{"formula": "RbKAuP", "sg": "#11", "xc": "HSE06", "lattice parameter a [Å]": 6.206, "cell length b [Å]": 6.375, "lattice constant c [Å]": 6.396, "density ρ [g cm⁻³]": 4.838, "average nearest-neighbour interatomic distance [Å]": 2.903, "∠(a, c) of the conventional cell [degrees]": 107.0}
{"formula": "strontium pyrotantalate", "sg": "#12", "xc": "PBEsol", "electron effective mass m* [m_0]": 2.03}
{"formula": "Mn2FeIn", "sg": "#123", "xc": "AM05", "mean atomic volume [Å3/atom]": 13.7}
{"formula": "cubic indium phosphide", "sg": "#216", "case": "[110]–[001] shear strain: +2.4%", "xc": "rMS-RPBEl", "energy relative to the unstrained structure [meV/atom]": 2.077, "τ [GPa]": 1.050}
{"formula": "Rh5Ni", "sg": "#123", "case": "uniaxially strained by -2% along [001]", "xc": "PBEsol", "remark": "without LO-TO splitting", "highest optical phonon frequency at Γ [1/cm]": 268}
{"formula": "YCrF6", "sg": "R-3", "case": "-4.5% biaxial strain in the (0001) plane", "xc": "HLE17", "largest atomic spin magnetic moment [μ_B]": 2.938}
{"formula": "tetragonal silicon disulfide", "case": "(100) plane strained biaxially by -1.6%", "xc": "SG4", "energy relative to the unstrained structure [meV/atom]": 2.741, "average in-plane stress (tensile positive) [GPa]": -1.220}
{"formula": "Ag3TiRh4", "sg": "#123", "xc": "PBEsol", "remark": "without LO-TO splitting", "highest optical phonon frequency at Γ [1/cm]": 226}
{"formula": "La3Y2LuSb3Bi3", "sg": "#8", "xc": "PBEsol", "formation enthalpy [eV/atom]": -1.08}
{"formula": "Rb2Mg2PAs", "sg": "#99", "xc": "LAK", "electron effective mass m* [m_0]": 0.20}
{"formula": "CuPt-ordered GaAlAs2", "sg": "R3m", "case": "at 0.5 GPa", "xc": "r2SCAN", "mean atomic volume [Å3/atom]": 22.7}
{"formula": "HfPtSi", "sg": "P-62m", "xc": "rSCAN", "remark": "doubtful: it includes the strain energy of another functional's geometry", "structural energy difference relative to the Pnma form [meV/atom]": 57.49}
{"formula": "Ba2CuO3", "sg": "#71", "xc": "PET-OMAD-S (machine-learned potential)", "mean atomic volume [Å3/atom]": 16.7}
{"formula": "cubic zinc telluride", "xc": "rev-vdW-DF2", "remark": "without LO-TO splitting", "highest optical phonon frequency at Γ [1/cm]": 172, "experiment": "highest zone-centre phonon 177 cm⁻¹ (zinc blende, single crystal, 300 K, off-resonance Raman)"}
{"formula": "Sc6Ag4AlIn", "sg": "I4/mmm", "xc": "PET-OMat-S (machine-learned potential)", "lowest zone-center optical phonon frequency (negative if imaginary) [1/cm]": 43.69}
{"formula": "AgTlS", "sg": "#129", "xc": "LDA", "calculated band-gap energy [eV]": 0.21}
{"formula": "YMn2SnSi", "sg": "#63", "xc": "r²SCAN+rVV10", "remark": "doubtful: the cells may be in different spin or electronic states, so their differences needn't come from the stated change", "mean atomic volume [Å3/atom]": 19.5}
{"formula": "Ir3Ga2Al", "sg": "#123", "xc": "HSE06", "formation enthalpy [eV/atom]": -0.77}
{"formula": "MgV3N", "sg": "#221", "xc": "r²SCAN+SOC", "formation enthalpy [eV/atom]": -0.38}
{"formula": "PbWF6", "sg": "#225", "xc": "LDA", "remark": "doubtful: the average over energy may be far from the value at the Fermi level itself, and can even change the other way", "density of states within about 0.2 eV of the Fermi energy [states/eV per atom]": 1.888}
{"formula": "hafnium germanate", "sg": "#65", "xc": "PBEsol", "calculated min. direct gap [eV]": 1.584}
{"formula": "RhNi3Zn4", "sg": "#123", "xc": "HSE06", "calculated band-gap energy [eV]": 0.00}
{"formula": "scandium trialuminide", "sg": "#166", "case": "lattice parameters set to YAl3 values", "xc": "HSE06", "density of states within about 0.4 eV of the Fermi energy [states/eV per atom]": 0.329}
{"formula": "KMg2Cd2P3", "sg": "#166", "xc": "r2SCAN", "remark": "without LO-TO splitting", "highest optical phonon frequency at Γ [1/cm]": 382}